Calculated properties

CoNi2Be3 (P-3m1) / r2SCAN+rVV10 / enthalpy of formation: -0.40 eV atom⁻¹
BaCa2Te3 (P-3m1) / r²SCAN / enthalpy of formation: -1.96 eV atom⁻¹
Nb6AlAs (#200) / r²SCAN / enthalpy of formation: -0.34 eV atom⁻¹
LiMn3Ge2Te6 (#12) / r²SCAN / enthalpy of formation: -0.41 eV atom⁻¹
r-boron monosulfide (#166) / rev-vdW-DF2 / enthalpy of formation: -0.46 eV atom⁻¹
LiCa2NiN2 (#47) / r²SCAN / enthalpy of formation: -0.77 eV atom⁻¹
rutile chromium(IV) oxide (#136) / r²SCAN / enthalpy of formation: -2.18 eV atom⁻¹; vs measured: formation enthalpy -598 kJ/mol (298 K)
PdHg (P63/mmc) / r²SCAN / enthalpy of formation: -0.14 eV atom⁻¹; vs measured: PdHg (P4/mmm): formation enthalpy -11.3 kcal/mol
Y2Ti2O7 (yttrium dititanate) (#4) / r²SCAN / enthalpy of formation: -3.65 eV atom⁻¹; vs measured: Y2Ti2O7 (Fd-3m): formation enthalpy -3870 kJ/mol (powder, 298.15 K, oxide melt solution calorimetry)
ordered MnTe0.5S0.5 (#31) / r2SCAN+rVV10 / enthalpy of formation: -0.77 eV atom⁻¹
LaSiO (#164) / r²SCAN / enthalpy of formation: -2.11 eV atom⁻¹
AuGaI4 (#82) / r²SCAN / enthalpy of formation: -0.39 eV atom⁻¹
ordered Ta0.5Nb0.5Ni3 (#25) / r²SCAN / enthalpy of formation: -0.31 eV atom⁻¹
ScHfC2 (#166) / GGA-PBEsol / enthalpy of formation: -0.64 eV atom⁻¹
ferroelectric perovskite cadmium metatitanate (#33) / r²SCAN / enthalpy of formation: -2.52 eV atom⁻¹; vs measured: CdTiO3 (α): formation enthalpy -294.42 kcal/mol, or -2.5535 eV/atom (298 K)
MgBe3Se4 (#121) / r2SCAN+rVV10 / enthalpy of formation: -1.02 eV atom⁻¹